## Al3SbAs2 (P3m1, No. 156)
PET-MAD-S 1.6 (machine-learned potential) results
E_f: -0.5 eV atom⁻¹

## tetragonal WO3 (P4/ncc, No. 130)
PBEsol results
E_f: -2.2 eV atom⁻¹
measured: WO3 (P21/c): formation enthalpy -842.9 kJ/mol

## ZnSnBr6 (R3, No. 146), sheet, 1L
PBE+D3 results
E_f: -0.9 eV atom⁻¹

## BiSbSeTe2 (R3m), sheet, 1 layer
PBE+D3(BJ) results
E_f: -0.2 eV atom⁻¹